First-principles data

* B$_{2}$NbO$_{8}$Ta [#119]: LAK theoretical band gap 3.7 eV
* Th2SbN2 [I4/mmm], -1% biaxial strain in the (001) plane: DFT (r2SCAN) (remark: without LO-TO splitting) highest-frequency Γ mode without LO–TO splitting 569 1/cm
* MoSe$_{3}$TeW [#156]: SCAN (remark: doubtful: it includes the strain energy of another functional's geometry) formation energy from the elements -0.5 eV/atom
* Hf$_{2}$S$_{2}$SeTe [#6]: PBE+D3(BJ) near-Fermi-level density of states (DOS, window half-width ≈ 0.4 eV) 0.328 states/eV per atom
* AuIn2 [C2/m]: DFT (PBEsol) near-Fermi-level density of states (DOS, window half-width ≈ 0.2 eV) 0.410 states/eV per atom
* Al$_{6}$CoNiRu$_{4}$ [#65]: DFT (PBEsol) mean atomic volume 13 Å3/atom
* Bi2In2SeTe5, sheet: DFT (PBE) (remark: doubtful) IP 5.1 eV
* defect chalcopyrite zinc gallium selenide, biaxially strained by +3% in the (001) plane, cell otherwise fixed: GLLB-SC orientationally averaged effective hole mass (harmonic average) 0.502 mₑ
* filled skutterudite CeP$_{12}$Ru$_{4}$, at 8 gigapascals: DFT (PBE) theoretical band gap 0.2 eV; vs lab value: CeP12Ru4 (filled skutterudite, Im-3) at ambient pressure: band gap = 0.08 eV (NMR)
* GaSeTeTl [#127]: MACE-MPA-0 (machine-learned potential) formation energy from the elements -0.5 eV/atom
* Li6CdZn [R-3m], -3.6% biaxial strain in the (0001) plane, other dimensions held: DFT (PBEsol) mean nearest-neighbor separation 2.677 angstrom, min. Li–1NN distance 2.662 angstrom, maximum first-shell Li–neighbour separation r$_{max}$ 3.164 angstrom
* HfTiO$_{4}$ (hafnium titanate) [#59], in the unit cell of HfZrO$_{4}$: DFT (PBE) mean nearest-neighbor separation 2.013 angstrom, mean distance between the titanium site and the 4 closest atoms 1.986 angstrom
* ClCsO$_{3}$ [#31], +1.5% equibiaxial strain in (100): DFT (PBE) mean atomic volume 22 Å3/atom; vs lab value: unstrained ClCsO3 (R3m): volume = 19.67 Å³/atom (298 K, diffraction)
* Co$_{4}$N (tetracobalt nitride) [#221], in the unit cell of Mn$_{4}$N: DFT (PBEsol) C$_{44}$ 84.71 GPa, largest on-site spin moment 1.909 μB; vs lab value: Co4N (Pm-3m): ordered moment = 1.48 μB (film, for Co, 300 K, XMCD)
* B$_{2}$NP [#160]: LDA (VWN) theoretical band gap 0.3 eV
* NaO$_{2}$V [#166]: DFT (PBE) (remark: not the ground state) net magnetization 0.5 Bohr magnetons per atom
* O$_{5}$TaV [#10]: MACE-MPA-0 (machine-learned potential) mean atomic volume 13 Å3/atom; vs lab value: O5TaV (Pnma): volume = 16.19 Å³/atom (diffraction)
* WReS4 [P-6m2]: rev-vdW-DF2 mean atomic volume 18 Å3/atom
* Bi$_{2}$Sn$_{3}$ [#224], under uniaxial strain of +1.5% in the [111] direction: DFT (PBEsol) theoretical band gap 0.0 eV
* fluorite-type SiO2 [Fm-3m]: PBE+D3(BJ) theoretical smallest direct gap 1.909 eV; vs lab value: SiO2 (P42/mnm): optical gap = 8.75 eV (single crystal, 290 K, optical absorption threshold)
* Ge2Si [Fm-3m], on the lattice of Ni2Si: DFT-LDA (remark: without LO-TO splitting) highest-frequency Γ mode without LO–TO splitting 496 1/cm
* C$_{4}$Si$_{3}$W [#156]: WC (remark: doubtful: it includes the strain energy of another functional's geometry) formation energy from the elements 0.1 eV/atom
* CaHf$_{2}$O$_{6}$Pb [#38], at 10 gigapascals: DFT (r2SCAN) mean atomic volume 13 Å3/atom
* GeSiTa [#107], +0.75% equibiaxial strain in (001): DFT (PBE) out-of-plane strain normal to (001) -0.343 %
* AgTi [#221], in the unit cell of MgAg: LDA (VWN) near-Fermi-level density of states (DOS, window half-width ≈ 0.2 eV) 1.225 states/eV per atom, mean magnitude of the group velocity on the Fermi surface 2.495 10⁵ m/s, spin polarization ratio near the Fermi energy 0.68 %, largest on-site spin moment 0.682 μB
* InN$_{2}$Sc [#166]: DFT (PBEsol) lowest q = 0 optical phonon frequency ν$_{opt}$ (minus sign if imaginary) 133.2 1/cm, direction-averaged optical dielectric constant 9.094
* L10 PtZn [P4/mmm], -3.6% biaxial strain in the (001) plane: PW91 theoretical band gap 0.0 eV
* GeSi [#160], biaxially strained by +1% in the (0001) plane, cell otherwise fixed: Tersoff (force field) (remark: without LO-TO splitting) highest-frequency Γ mode without LO–TO splitting 478 1/cm; vs lab value: Si0.5Ge0.5 (diamond-type random alloy, Fd-3m): highest zone-centre phonon = 490 cm⁻¹ (film, 300 K, Raman scattering)
* GeHfO$_{8}$Si$_{2}$ [#8]: SevenNet-0 (machine-learned potential) mean atomic volume 11 Å3/atom
* PbSe$_{8}$Ta$_{2}$Zr [#8]: DFT (PBE) mean atomic volume 30 Å3/atom
* AlB$_{3}$N$_{3}$P [#25]: PBE+D3(BJ) lowest q = 0 optical phonon frequency ν$_{opt}$ (minus sign if imaginary) -144.1 1/cm
* Nb$_{2}$C (diniobium carbide) [#62], uniaxial ε_[010] = +1.6%, ε$_{⊥}$ = 0: DFT (PBEsol) mean nearest-neighbor separation 2.178 angstrom, min. Nb–1NN distance 2.178 angstrom, maximum first-shell Nb–neighbour separation r$_{max}$ 2.217 angstrom